{"formula": "monoclinic antimony telluroiodide", "sg": "C2/m, #12", "xc": "r²SCAN+rVV10", "formation energy from the elements [eV atom⁻¹]": -0.26, "observed": "formation enthalpy -55.9 kJ/mol (at 298 K, by electromotive force measurements)"}
{"formula": "tetragonal SCBO", "sg": "I-42m, #121", "xc": "r2SCAN meta-GGA", "formation energy from the elements [eV atom⁻¹]": -2.10}
{"formula": "suolunite (Ca2Si2O5(OH)2·H2O)", "sg": "Fdd2, #43", "xc": "r2SCAN meta-GGA", "formation energy from the elements [eV atom⁻¹]": -2.44}
{"formula": "trigonal W3Te4Se2", "sg": "P3m1, #156", "xc": "r²SCAN+rVV10", "formation energy from the elements [eV atom⁻¹]": -0.22}
{"formula": "rhombohedral Bi2TeS2", "sg": "R3m, #160", "xc": "r²SCAN+rVV10", "formation energy from the elements [eV atom⁻¹]": -0.38}
{"formula": "monoclinic AgMgGaSe3", "sg": "Cm, #8", "xc": "r²SCAN+rVV10", "formation energy from the elements [eV atom⁻¹]": -0.80}
{"formula": "PrVO4", "sg": "I41/amd", "xc": "r2SCAN meta-GGA", "formation energy from the elements [eV atom⁻¹]": -3.23}
{"formula": "delafossite YbAgO2", "xc": "r2SCAN meta-GGA", "formation energy from the elements [eV atom⁻¹]": -2.24}
{"formula": "tetragonal Ba3Sc2O7", "sg": "I4/mmm, #139", "xc": "r2SCAN meta-GGA", "formation energy from the elements [eV atom⁻¹]": -3.02}
{"formula": "rhombohedral nickel bromide", "sg": "R-3m, #166", "xc": "r²SCAN+U+rVV10", "formation energy from the elements [eV atom⁻¹]": -0.67, "observed": "formation enthalpy -212.1 kJ/mol, or -0.7328 eV/atom (298.15 K)"}
{"formula": "Ru2CrGe", "sg": "Fm-3m", "xc": "r2SCAN meta-GGA", "formation energy from the elements [eV atom⁻¹]": -0.30}
{"formula": "As2S3", "sg": "Pnma", "xc": "r²SCAN+rVV10", "formation energy from the elements [eV atom⁻¹]": -0.13, "observed": "As2S3 (amorphous): formation enthalpy -66.9 kJ/mol (298.15 K)"}
{"formula": "6H-Ba3CaRu2O9", "xc": "r2SCAN meta-GGA", "formation energy from the elements [eV atom⁻¹]": -2.38}
{"formula": "rhombohedral ZnAl10O16", "sg": "R3m, #160", "xc": "r2SCAN meta-GGA", "formation energy from the elements [eV atom⁻¹]": -3.17}
{"formula": "trigonal LiCaGaF6", "sg": "P-31c, #163", "xc": "r2SCAN meta-GGA", "formation energy from the elements [eV atom⁻¹]": -3.44}
{"formula": "tetragonal MnCuAs", "sg": "P4/nmm", "xc": "r2SCAN meta-GGA", "formation energy from the elements [eV atom⁻¹]": -0.24}